Calculated properties

compound	space group	case	functional	remark	result	experiment
α-quartz GeO₂	-	-	GGA-PBEsol	without LO-TO splitting	ω_max(Γ) 902 cm-1	highest zone-centre phonon = 960 cm⁻¹ (Raman)
cubic perovskite RbZnF3	Pm-3m	-	HSE06@PBE	-	calculated band gap 6.05 eV	-
Ni3Si5As	P3m1	-	GGA-PBEsol	-	volume per atom 13.7 Å^3/atom	-
WGeO₄	Pnna	ε_biax = +1% in the (010) plane, all other strains zero	GGA-PBE	doubtful	orientationally averaged effective hole mass (harmonic average) 3.104 m₀	-
Ge5Sn	I-4m2	+0.75% uniaxial strain along [001]	GGA-PBE	-	DOS near EF (about ±0.2 eV) 0.062 states/eV per atom; strain energy Es 0.324 meV/atom; uniaxial stress (+ tensile, − compressive) 0.528 GPa	-
Mg₂MnS₃	I-4m2	-	GGA-PBE	doubtful: it includes the strain energy of another functional's geometry	ΔEf -1.15 eV atom⁻¹	-
GaAlP2	R3m	-	SevenNet-0 (machine-learned potential)	-	volume per atom 20.9 Å^3/atom	-
BaCaF2Br2	R3m	-	GGA-PBEsol	-	orientationally averaged effective hole mass (harmonic average) 1.808 m₀	-
SiSn	Pm-3m	-	LDA	-	DOS near EF (about ±0.2 eV) 0.522 states/eV per atom; mean Fermi speed 14.54 10⁵ m/s; energy relative to the C222 phase 208.1 meV/atom	-
TmNi8P5	Pmmn	-	GGA-PBE	-	ΔEf -0.63 eV atom⁻¹	-
Sn₃Si₃CGe₅	P3m1	-	GGA-PBEsol	-	DOS near EF (about ±0.4 eV) 0.125 states/eV per atom	-
AgCo	P-6m2	-	rSCAN	-	DOS near EF (about ±0.2 eV) 0.504 states/eV per atom; mean Fermi speed 5.520 10⁵ m/s; spin polarisation of the electronic states near the Fermi level -47.70 %; highest spin magnetic moment among all atomic sites 2.034 μB	-
InCuSSe	Cc	-	SevenNet-0 (machine-learned potential)	-	softest optical mode frequency at q = 0 (negative if unstable) 52.92 cm-1	-
cubic CaTiO3	Pm-3m	-	LDA (VWN)	-	calculated minimum direct energy gap 2.239 eV	CaTiO3 (orthorhombic perovskite, Pnma): smallest direct gap = 3.5 eV (Gamma-Gamma, approximate)
MnCo₂Fe₃	P-3m1	+1% (10-10) biaxial strain	GGA-PBEsol	-	c-axis length 4.895 angstrom; mass per unit volume 8.481 g/cm³; nearest-neighbor distance averaged over all atoms 2.416 angstrom; shortest Co–neighbor distance in the first coordination shell 2.416 angstrom; distance from cobalt to the furthest atom in its first coordination sphere 2.454 angstrom; εzz (z normal to the (10-10) plane) -0.760 %	-
MoGeSi	Cmcm	+1% (010) biaxial strain	GGA-PBE	-	strain energy Es 3.521 meV/atom; average in-plane stress (tensile positive) 3.994 GPa	-
SnHfSe₃Te	Cm	+3% (100) biaxial strain	PBE+D3(BJ)	-	volume per atom 27.4 Å^3/atom	-
Ti₃NbO₈	C222	-	GGA-PBE	-	ΔEf -2.93 eV atom⁻¹	-
TiS₂	P-3m1	+2.4% [1-100] uniaxial strain	optB88-vdW	doubtful	DOS near EF (about ±0.2 eV) 0.125 states/eV per atom	-
MnBaO₃	R3m	+1.5% (0001) biaxial strain	optB88-vdW	-	electron band mass 3.16 m₀	-
AuMnP	P-62m	same cell size and shape as MnNiP	GGA-PBEsol	-	magnetization M 0.43 μ_B/atom	-
w-BAs	-	-1% (0001) biaxial strain	GW (G₀W₀@PBE)	-	calculated minimum direct energy gap 3.086 eV	unstrained BAs (zinc blende, F-43m): smallest direct gap = 4.12 eV (300 K, spectroscopic ellipsometry)
Ca3ZnO4	Pmm2	-	GGA-PBEsol	-	volume per atom 14.9 Å^3/atom	-
Cd4S3Se	Pm	-	GGA-PBEsol	doubtful	mean electronic dielectric constant ε∞ 6.751; mean long-wavelength refractive index 2.598	CdSe0.25S0.75 (alloy, P63mc): refractive index = 2.32 (film, transmission)
AlBN2	Pmm2	-	r²SCAN+D3(BJ)	-	lattice parameter a 2.751 angstrom; unit-cell parameter b 6.813 angstrom; c-axis length 9.929 angstrom; mass per unit volume 2.349 g/cm³; nearest-neighbor distance averaged over all atoms 1.543 angstrom; shortest B–neighbor distance in the first coordination shell 1.417 angstrom	-
TaBiBa₂O₆	Pmm2	-	rVV10	-	softest optical mode frequency at q = 0 (negative if unstable) 23.47 cm-1	-
RbAuBr3	C2/m	-	PW91	-	ΔEf -0.97 eV atom⁻¹	-
PbMgO₂	-	nanosheet	GGA-PBEsol	-	calculated band gap 2.62 eV	-
La₄N₂Se₃	Pnnm	same cell size and shape as La₄N₂S₃	r²SCAN+D3(BJ)-ATM	without LO-TO splitting	ω_max(Γ) 523 cm-1	-
ZrHfPb₂O₆	I4/m	-	HSE06@PBE	-	calculated band gap 3.14 eV	-
Ta₅N₆	P6₃/mcm	-	PET-OMAD-S (machine-learned potential)	-	ΔEf -1.35 eV atom⁻¹	-
TiVMnRu	P4mm	-	GGA-PBEsol	-	volume per atom 12.8 Å^3/atom	-